| Compound | Space group | System | Theory | Remark | Result | experiment |
|---|---|---|---|---|---|---|
| S4Se2Sn3 | C2/m, #12 | nanosheet, 2-layer stack | r²SCAN+D3(BJ) | - | ionisation energy 6.4 eV | - |
| alpha-tungsten diphosphide | - | (110)-oriented surface, slab thickness = 5.8 Å | DFT-PBEsol | - | surface energy γ 1.6 J/m² | - |
| CHf2N | R-3m, #166 | neutral carbon-site vacancy (V_C), periodic cell with 28 atoms | TPSS | - | D(E) averaged from about 0.4 eV below to about 0.4 eV above EF 0.246 states/eV per atom | - |
| In2Ga4P3As3 | Cm | - | PET-OMAD-S (machine-learned potential) | - | cell volume per atom 23 Å^3/atom | - |
| lead selenide (PbSe) | Cmcm, #63 | - | rev-vdW-DF2 | - | cell volume per atom 29 Å^3/atom | PbSe (Fm-3m): volume = 28.45 Å³/atom (120 K, diffraction) |
| CoRuSi2 | P2_1, #4 | (100)-oriented surface, slab thickness = 13.7 Å | DFT-PBE | - | E_vac − EF 4.5 eV | - |
| WC-type tantalum carbide | - | (11-20)-oriented surface, slab thickness = 6.0 Å | DFT-PBE | - | E_vac − EF 3.9 eV | TaC (Fm-3m): work function = 4.38 eV |
| CaGeMg | F-43m, #216 | (110)-oriented surface, slab thickness = 9.6 Å | WC | doubtful: it includes the strain energy of another functional's geometry | surface energy γ 0.8 J/m² | - |